First-principles data

Calculations on Li3Pb in Fm-3m with DFT-r2SCAN yield a cell volume per atom of 18.6 Å³ per atom. Measurements on it find a volume of 18.69 Å³/atom (diffraction).
With DFT-PBEsol, we obtain for InAg7O4 in C2/m (biaxially strained by +0.75% in the (001) plane) a cell volume per atom of 17.7 Å³ per atom.
With PBE+D3, we obtain for ordered Ga0.5Al0.5As in Pmc21 a cell volume per atom of 23.2 Å³ per atom.
Calculations on Sc2PbS4 in Pnma (+1% uniaxial strain along [001]) with MACE-MPA-0 (machine-learned potential) yield a cell volume per atom of 22.0 Å³ per atom. In experiments on unstrained Sc2PbS4 (Pnma), the volume is 21.40 Å³/atom (diffraction).
Calculations on Cr2CN in P-6m2 (+1.2% biaxial strain in the (10-10) plane) with PET-OMat-S (machine-learned potential) yield a cell volume per atom of 8.3 Å³ per atom.
Calculations on MgCdZnO3 in Cm with MACE-MPA-0+D3(BJ) (machine-learned potential) yield a cell volume per atom of 13.3 Å³ per atom.
With DFT-PBEsol, we obtain for YInN2 in P4/mmm a cell volume per atom of 13.5 Å³ per atom.
With DFT-PBE, we obtain for Be5Zr in P6/mmm a cell volume per atom of 10.4 Å³ per atom.
With optB88-vdW, we obtain for HgS in P3121 a cell volume per atom of 22.0 Å³ per atom. As measured, it has a volume of 23.55 Å³/atom (diffraction).
With DFT-PBEsol, we obtain for ordered Ge0.25Si0.75 in C2 a cell volume per atom of 21.9 Å³ per atom.
With PET-OMat-S (machine-learned potential), we obtain for δ-MoN in P63mc (-0.8% biaxial strain in the (0001) plane) a cell volume per atom of 10.0 Å³ per atom. In experiments on unstrained MoN (P63mc), the volume is 10.01 Å³/atom (diffraction).
With DFT-PBEsol, we obtain for ZnWO4 in F-43m a cell volume per atom of 25.9 Å³ per atom. Experimentally, ZnWO4 (P2/c) has a volume of 11.07 Å³/atom (293 K, diffraction).
With DFT-PBEsol, we obtain for B1 RbH a cell volume per atom of 25.8 Å³ per atom. As measured, it has a volume of 27.35 Å³/atom (298 K, diffraction).
With DFT-r2SCAN, we obtain for NbTeF2 in P4/mmm (biaxially strained by +1.2% in the (001) plane) a cell volume per atom of 22.9 Å³ per atom.
Calculations on Ga2SeS in P-6m2 with PET-MAD-S 1.6+D3(BJ) (machine-learned potential) yield a cell volume per atom of 22.9 Å³ per atom.
Calculations on Ga2Al2N3As in Cm (ε_[001] = -0.75%, uniaxial) with DFT-PBE yield a cell volume per atom of 13.8 Å³ per atom.